Computed values

At the r²SCAN+rVV10 level, Nb<sub>2</sub>MoSe<sub>2</sub>Te<sub>4</sub> [No. 156] shows a computed bandgap energy of 0.0 eV.
At the r2SCAN level, Cs<sub>3</sub>SO<sub>4</sub>F [No. 140] shows a bulk modulus of 28 GPa.
According to PET-OMat-S (machine-learned potential), WTi<sub>2</sub>IrO<sub>8</sub> [No. 35] has a Hill-averaged shear modulus G<sub>H</sub> of 85.16 GPa, a Hill-averaged Young's modulus of 226.5 GPa, a Poisson's ratio (Voigt–Reuss–Hill average) of 0.330, a longitudinal acoustic velocity (polycrystalline average) of 6.724 km/s, a transverse elastic wave velocity in the polycrystal of 3.387 km/s and an elastic Debye temperature θ<sub>D</sub> of 505.7 K.
According to TM, Mg<sub>3</sub>N<sub>2</sub> [No. 164] (+1.5% equibiaxial strain in (11-20)) has a volume of 12 Å3/atom.
At the r2SCAN level, SrSnZr<sub>2</sub>O<sub>6</sub> [No. 146] (at 4 GPa) shows a volume of 14 Å3/atom.
At the r2SCAN level, BaBiCuTe<sub>3</sub> [No. 63] shows a volume of 32 Å3/atom.
According to optB88-vdW, CdCl2-type CoCl<sub>2</sub> has a volume of 21 Å3/atom. In experiments on it, the volume is 21.09 Å³/atom (diffraction).
At the SCAN level, Sr<sub>2</sub>PdCd [No. 123] shows a ΔE<sub>f</sub> of -0.5 eV per atom.
At the rVV10 level, ordered WS<sub>0.5</sub>Te<sub>0.75</sub>Se<sub>0.75</sub> [No. 6] shows a Hill-averaged shear modulus G<sub>H</sub> of 33.03 GPa, a Hill-averaged Young's modulus of 80.92 GPa, a Poisson's ratio (Voigt–Reuss–Hill average) of 0.225 and a m<sub>h</sub>* (harmonic average over directions) of 1.006 m0.
At the HSE06 level, Mg5TeSe4 [Immm] shows a longest Se–X distance (X = first-shell neighbor) of 2.804 angstrom.
At the HSE06 level, SrCaIrAuIn4 [P1] (+2% biaxial strain in the (001) plane, other dimensions held) shows a mean density of states in a window of roughly ±0.4 eV centred on E<sub>F</sub> of 0.391 states/eV per atom.
According to LDA, W<sub>2</sub>HfS<sub>2</sub>Se<sub>2</sub>Te<sub>2</sub> [No. 156] has a mean density of states in a window of roughly ±0.2 eV centred on E<sub>F</sub> of 0.368 states/eV per atom.